{"formula": "SnTeS₄", "sg": "P2/m", "case": "[100], [010] shear strain component = +3%", "xc": "GW (G0W0 from r2SCAN)", "calculated band gap [eV]": 1.37}
{"formula": "Sc₄Hf₂TlIn", "sg": "P4/mmm", "case": "+0.75% biaxial strain parallel to (001)", "xc": "r2SCAN+SOC", "calculated band gap [eV]": 0.00}
{"formula": "C5FeO5", "sg": "C2/c", "case": "at 4 GPa", "xc": "N12-SX", "calculated band gap [eV]": 4.71}
{"formula": "TaNbNi₃", "sg": "P4mm", "xc": "DFT (r2SCAN)", "lattice parameter along the a axis [angstrom]": 3.152, "lattice constant c [angstrom]": 13.60, "density ρ [g/cm^3]": 11.06, "average distance from each atom to its closest neighbor [angstrom]": 2.580}
{"formula": "ScNi₂B₂C", "sg": "I4/mmm", "xc": "DFT-PBEsol", "Debye temperature Θ_D from the average sound velocity [K]": 572.7}
{"formula": "IrRe3", "sg": "Pm-3m", "xc": "DFT (r2SCAN)", "bulk modulus B [GPa]": 400}
{"formula": "K₃Mg₂F₇", "sg": "I4/mmm", "case": "-2% biaxial strain parallel to (001)", "xc": "HSE06+BSE", "lowest direct exciton binding energy [eV]": 2.014, "excitation energy of the lowest-lying bright excitonic state [eV]": 7.406, "n(589 nm) with excitonic effects": 1.471}
{"formula": "AgScSe₂", "sg": "P4₂/m", "xc": "LAK", "calculated band gap [eV]": 2.48}
{"formula": "1T-Gd2CCl2", "sg": "P-3m1", "xc": "DFT (LDA)", "conduction-band effective mass [m_0]": 0.30}
{"formula": "Cd₃Dy", "sg": "I4/mmm", "xc": "SevenNet-l3i5 (machine-learned potential)", "remark": "doubtful", "bulk modulus B [GPa]": 56}
{"formula": "SnSiP₂", "sg": "I4̄2d", "xc": "optB88-vdW", "formation enthalpy [eV/atom]": 0.01}
{"formula": "Ti2SnZrS8", "sg": "P3m1", "xc": "rev-vdW-DF2", "formation enthalpy [eV/atom]": -1.26}
{"formula": "HgBe3S3Se", "sg": "Pmm2", "xc": "DFT-PBEsol", "formation enthalpy [eV/atom]": -0.74}
{"formula": "cubic BaZrO₃", "sg": "Pm3̄m", "case": "-3% biaxial strain parallel to (110)", "xc": "GLLB-SC", "conduction-band effective mass [m_0]": 0.55}
{"formula": "AuGaF₅", "sg": "P4/n", "xc": "r2SCAN+D3(BJ)", "density ρ [g/cm^3]": 6.033, "average distance from each atom to its closest neighbor [angstrom]": 1.855, "lattice parameter along the a axis [angstrom]": 6.984, "lattice constant c [angstrom]": 4.082, "⟨d_NN⟩ (Ga site, 4-fold coordination) [angstrom]": 1.783}
{"formula": "Cs₂CuBiCl₆", "sg": "I4/mmm", "case": "using the Cs₂CuAuCl₆ cell parameters", "xc": "DFT-PBEsol", "bulk modulus B [GPa]": 39}
{"formula": "Ruddlesden-Popper Sr₂TiO₄", "case": "[110], [001] shear strain component = +4.5%", "xc": "hybrid DFT (HSE06)", "remark": "doubtful", "directionally averaged hole effective mass (harmonic mean) [m_0]": 1.470}
{"formula": "V₂WCr₂", "sg": "R3̄m", "xc": "DFT-PBEsol", "volume per atom [A^3/atom]": 12.7}
{"formula": "ZnSb₂O₆", "sg": "C2/m", "xc": "DFT (LDA)", "calculated lowest direct bandgap [eV]": 0.498, "experiment": "ZnSb2O6 (P42/mnm): band gap = 3.31 eV (single crystal, 295 K, UV-vis absorption edge)"}
{"formula": "CsNa₂TaSe₄", "sg": "I4̄2m", "xc": "DFT (r2SCAN)", "formation enthalpy [eV/atom]": -1.25}
{"formula": "Pt₅Ag₃", "sg": "Amm2", "case": "-0.5% biaxial strain parallel to (001)", "xc": "DFT (r2SCAN)", "volume per atom [A^3/atom]": 15.8}
{"formula": "LaMnWO6", "sg": "Cc", "xc": "PBE+U", "formation enthalpy [eV/atom]": -2.71}
{"formula": "HfCoGe", "sg": "Pnma", "xc": "MACE-MPA-0 (machine-learned potential)", "volume per atom [A^3/atom]": 15.3}
{"formula": "MgSnPSb", "sg": "I2₁2₁2₁", "case": "using the MgSnPAs cell parameters", "xc": "DFT (LDA)", "conduction-band effective mass [m_0]": 0.14}